First-principles data

formula, space group, system, method, calculated electronic band gap [eV], measured
Cd3MgSe3Te, P3m1, -, HSE06 hybrid DFT, 1.59, -
SrPdZn4, F-43m, -, MS0, 0.00, -
MgV2S5O, Cm, -, r²SCAN0, 2.50, -
InGa2Al3Sb6, P3m1, -, HSE06 hybrid DFT, 0.77, -
Ta3W4Ti, Pmm2, -, HSE06 hybrid DFT, 0.00, -
alpha-cristobalite AlPO4, -, -, HSE06 hybrid DFT, 7.37, AlPO4 (phase not stated): optical gap = 8.1 eV
Hf2Nb2Zn, I4/mmm, -, r2SCAN meta-GGA, 0.00, -
RbHO, Cmc21, -, DFT (PBEsol), 3.65, -
Co8SiGe, P4/m, -, DFT-LDA, 0.00, -
HgMg3STe3, C2, on the lattice of HgMn3STe3, HSE06 hybrid DFT, 1.56, -
Au3Al, Immm, -, HSE06 hybrid DFT, 0.00, -
MgCd3SSe3, R3m, -, DFT (PBEsol), 0.84, -
GaAl5P5As, Cm, +1% (001) biaxial strain, SCAN+rVV10, 1.74, -
Pd2CuSn4, R-3m, at a pressure of 4 GPa, HSE06 hybrid DFT, 0.00, -
BaTaBiO6, P312, -, DFT (PBEsol), 1.46, -
rock-salt AgCl, Fm-3m, -, HSE06 hybrid DFT, 2.39, band gap = 3.0 eV